First-principles data

When D022 ZrAl3 (space group I4/mmm) is calculated with RPA@r2SCAN, the formation enthalpy is -0.5 eV atom⁻¹. Experiment gives ZrAl3 (D023 tetragonal (tI16), I4/mmm) a formation enthalpy of -206.4 kJ/mol (298 K, solution calorimetry in liquid Al).
We ran LDA on Ti3Co5 (space group Cmmm) (remark: doubtful: it includes the strain energy of another functional's geometry) and found that its formation enthalpy is -0.4 eV atom⁻¹.
When Ba2Lu2O5 (space group Ima2) is calculated with r²SCAN, the formation enthalpy is -3.4 eV atom⁻¹.
We ran MACE-MPA-0 (machine-learned potential) on TiNiCu2 (space group P4/nmm) and found that its formation enthalpy is -0.2 eV atom⁻¹.
We ran optB88-vdW on PdNiSi (space group P4/nmm) (remark: doubtful: it includes the strain energy of another functional's geometry) and found that its formation enthalpy is -0.6 eV atom⁻¹.
When Fe2Rh4InGa (space group P4/mmm) is calculated with LDA, the formation enthalpy is -0.3 eV atom⁻¹.
When Mo3S5Se (space group R3) is calculated with optB88-vdW (remark: doubtful: it includes the strain energy of another functional's geometry), the formation enthalpy is -0.9 eV atom⁻¹.
When Pb6S2SeTe3 (space group C2/m) is calculated with WC, the formation enthalpy is -0.4 eV atom⁻¹.
When Au3NbS3Se (space group R3m) is calculated with LAK (remark: doubtful: it includes the strain energy of another functional's geometry), the formation enthalpy is -0.4 eV atom⁻¹.
When RaAg2SiSe4 (space group I222) is calculated with PBEsol, the formation enthalpy is -0.7 eV atom⁻¹.
We ran MACE-MPA-0 (machine-learned potential) on CaCdCu4O6 (space group Pmm2) and found that its formation enthalpy is -1.2 eV atom⁻¹.
We ran MACE-MPA-0 (machine-learned potential) on Pt2NiPdTe8 (space group P-1) (remark: doubtful: it includes the strain energy of another functional's geometry) and found that its formation enthalpy is -0.4 eV atom⁻¹.
When Na3RbK2Bi2 (space group P3m1) is calculated with PBEsol, the formation enthalpy is -0.3 eV atom⁻¹.
We ran PBEsol on Mg2La2Sb2N (space group I4/mmm) and found that its formation enthalpy is -1.0 eV atom⁻¹.
We ran HSE06 on Si2CP4 (space group Aea2) and found that its formation enthalpy is 0.3 eV atom⁻¹.
When In2Sc3AlN6 (space group Pm) is calculated with HSE06 (remark: doubtful: it includes the strain energy of another functional's geometry), the formation enthalpy is -1.1 eV atom⁻¹.
We ran PBEsol on Cr8Co6PdPt (space group P2/m) and found that its formation enthalpy is 0.2 eV atom⁻¹.
When Ti6ZnGa (space group Pm-3) is calculated with r²SCAN, the formation enthalpy is -0.2 eV atom⁻¹.
We ran PBEsol on InBiTe2 (space group C2/c) and found that its formation enthalpy is 0.0 eV atom⁻¹.
When Ru4Ni (space group Immm) is calculated with MS-B86bl (remark: doubtful: it includes the strain energy of another functional's geometry), the formation enthalpy is 0.1 eV atom⁻¹.
We ran r²SCAN on YGaO3 (space group Imma) and found that its formation enthalpy is -3.0 eV atom⁻¹.
When LaBi2 (space group Cmce) is calculated with SevenNet-l3i5 (machine-learned potential), the formation enthalpy is -0.7 eV atom⁻¹.
When TaSn2S6 (space group R-3) is calculated with MS1 (remark: doubtful: it includes the strain energy of another functional's geometry), the formation enthalpy is -0.5 eV atom⁻¹.
When B2NP (space group Pmma) is calculated with rev-vdW-DF2, the formation enthalpy is -0.3 eV atom⁻¹.